When Zn13Sb10 (C2) is calculated with r2SCAN, the volume is 23.4 Å³/atom. In the lab, Zn13Sb10 (P-1) shows a volume of 23.21 Å³/atom (150 K, diffraction).
When luzonite-type In3GaAs4 (P-43m) is calculated with r2SCAN+rVV10, the volume is 26.6 Å³/atom.
We ran r2SCAN+rVV10 on Ge5As4P25 (C2) and found that its volume is 21.4 Å³/atom.
We ran r2SCAN+rVV10 on monoclinic Ag2Au2SiSe4 (C2) and found that its volume is 22.9 Å³/atom.